DFT results

With r2SCAN+rVV10, we obtain for P substituting for Ni in NiWO4 [P2/c] (1 in 4) (remark: not the ground state; doubtful) a calculated largest gap near EF of 0.702 eV. Measurements on undoped NiWO4 (wolframite, P2/c) find a band gap of 2.97 eV.
With CAM-B3LYP, we obtain for vanadium substituting for zinc in chalcopyrite zinc tin arsenide (sublattice concentration 1/8) (remark: doubtful: the moment doesn't fit the electron count, so bands are partly filled on this k-mesh) a calculated largest gap near EF of 1.509 eV, a calculated ε(lowest unoccupied) − ε(highest occupied) of 0.000 eV, a net μ_spin per cell of 2.75 μB and a largest local magnetic moment (spin contribution) of 2.381 μB. As measured, undoped ZnSnAs2 (I-42d) has a band gap of 0.7 eV (polycrystal, thermal gap from Arrhenius slope of high-temperature conductivity).
Calculations on mercury substituting for copper in BaCu2GeSe4 [P3121, no. 152] (sublattice concentration 1/6) with r²SCAN yield a calculated largest gap near EF of 0.372 eV and a calculated ε(lowest unoccupied) − ε(highest occupied) of 0.000 eV. In experiments on undoped BaCu2GeSe4 (P3121), the optical gap is 1.91 eV (at an unstated temperature).
Calculations on magnesium substituting for silver in AgInP2Se6 [P-31c, no. 163] (sublattice concentration 1/4) with HSE06+D3(BJ) (remark: doubtful) yield a calculated largest gap near EF of 0.965 eV.
Calculations on bismuth substituting for phosphorus in ZnSiPAs [I212121, no. 24] (sublattice concentration 1/8) with HSE12 yield a calculated largest gap near EF of 1.851 eV and a calculated ε(lowest unoccupied) − ε(highest occupied) of 1.851 eV.
Calculations on K substituting for Rb in Rb2ZrBr6 [I4/m] (1 in 8) with evGW@r2SCAN yield a calculated largest gap near EF of 5.901 eV and a calculated ε(lowest unoccupied) − ε(highest occupied) of 5.901 eV.
Calculations on Se substituting for O (site 2 of 5) in coesite (SiO2) [C2/c] (1 in 16) with GGA-PBEsol yield a calculated largest gap near EF of 3.663 eV and a calculated ε(lowest unoccupied) − ε(highest occupied) of 3.663 eV. When undoped SiO2 (quartz, P3121) is measured, the band gap is 9.0 eV (approximate).
Calculations on Tl3ClBr2 [C2/m, no. 12] with GGA-PBEsol yield a calculated largest gap near EF of 1.902 eV and a calculated ε(lowest unoccupied) − ε(highest occupied) of 1.902 eV.
With DD-RSH-CAM, we obtain for zirconium substituting for titanium in titanium dichloride (TiCl2) [Fmm2, no. 42] (sublattice concentration 1/12) a calculated largest gap near EF of 1.224 eV and a calculated ε(lowest unoccupied) − ε(highest occupied) of 1.224 eV.
Calculations on platinum substituting for niobium in ferroelectric lithium niobate [R3c, no. 161] (sublattice concentration 1/8) with DD-RSH-CAM yield a calculated largest gap near EF of 2.287 eV, a net μ_spin per cell of 1 μB and a largest local magnetic moment (spin contribution) of 0.425 μB. In the lab, undoped LiNbO3 (ferroelectric, R3c) shows an optical gap of 3.78 eV (direct, optical absorption).
With HSE, we obtain for a neutral vacancy on the zinc sublattice (site 6 of 6) in CdHgZn6Te8 [Cm, no. 8] (32-atom host supercell) a calculated largest gap near EF of 1.525 eV and a calculated ε(lowest unoccupied) − ε(highest occupied) of 0.000 eV.
Calculations on selenium substituting for oxygen (6-fold site) in CsNaTiO3 [Cmcm, no. 63] (sublattice concentration 1/24) with r²SCAN yield a calculated largest gap near EF of 3.366 eV and a calculated ε(lowest unoccupied) − ε(highest occupied) of 3.366 eV.
With vdW-DF-cx, we obtain for gold substituting for lead (site 4 of 4) in Pb4Sn2SeTe5 [P3m1, no. 156] (sublattice concentration 1/12) a calculated largest gap near EF of 0.373 eV and a calculated ε(lowest unoccupied) − ε(highest occupied) of 0.000 eV.
With GW (G0W0@r2SCAN), we obtain for H2InAsO5 [P-1, no. 2] a calculated largest gap near EF of 4.981 eV and a calculated ε(lowest unoccupied) − ε(highest occupied) of 4.981 eV.
With EV93, we obtain for neutral interstitial lithium in CdZn3S3Se [Amm2, no. 38] (32-atom host supercell) a calculated largest gap near EF of 1.746 eV and a calculated ε(lowest unoccupied) − ε(highest occupied) of 0.000 eV.
With HISS, we obtain for double perovskite Ba2ScSbO6 a calculated largest gap near EF of 6.349 eV and a calculated ε(lowest unoccupied) − ε(highest occupied) of 6.349 eV. In experiments on it, the band gap is 4.2 eV (powder, diffuse reflectance).
With r2SCANh, we obtain for a neutral vacancy on the oxygen sublattice in K2FeO6I [Fm-3m, no. 225] (40-atom host supercell) (remark: not the ground state) a calculated largest gap near EF of 1.030 eV, a calculated ε(lowest unoccupied) − ε(highest occupied) of 1.030 eV, a net μ_spin per cell of 20 μB and a largest local magnetic moment (spin contribution) of 4.141 μB.
Calculations on a neutral gallium interstitial in InGa7Se5S3 [P3m1, no. 156] (48-atom host supercell) with HSE06+D3(BJ) (remark: doubtful) yield a calculated largest gap near EF of 1.662 eV.
Calculations on beta-vanadium pentoxide with TASK yield a calculated largest gap near EF of 2.123 eV and a calculated ε(lowest unoccupied) − ε(highest occupied) of 2.123 eV. Experiment gives V2O5 (Pmmn) a band gap of 2.24 eV (single crystal, semiconducting state).
Calculations on lead substituting for lithium in B3 lithium chloride (sublattice concentration 1/27) with SCAN+rVV10 yield a calculated largest gap near EF of 4.035 eV and a calculated ε(lowest unoccupied) − ε(highest occupied) of 0.000 eV. As measured, undoped LiCl (phase not stated) has a band gap of 9.4 eV (minimum gap).
With optB88-vdW, we obtain for cubic hafnium(IV) nitride a calculated largest gap near EF of 0.955 eV and a calculated ε(lowest unoccupied) − ε(highest occupied) of 0.955 eV. Measurements on Hf3N4 (I-43d) find a band gap of 1.8 eV (cubic Th3P4 type, nearly direct; spectroscopy combined with theory, soft X-ray spectroscopy).
With HSE06+D3, we obtain for a neutral vacancy on the zinc sublattice (4-fold site) in CdSn3Zn2O6 [Pm, no. 6] (24-atom host supercell) a calculated largest gap near EF of 1.240 eV and a calculated ε(lowest unoccupied) − ε(highest occupied) of 1.240 eV.
Calculations on a neutral O vacancy (5-fold site) in MgSnO2 [Aem2] (32-atom cell) with EV93 yield a calculated largest gap near EF of 0.970 eV and a calculated ε(lowest unoccupied) − ε(highest occupied) of 0.970 eV.
Calculations on Sr2BN2F [Pnma, no. 62] with r2SCANh yield a calculated largest gap near EF of 3.712 eV and a calculated ε(lowest unoccupied) − ε(highest occupied) of 3.712 eV.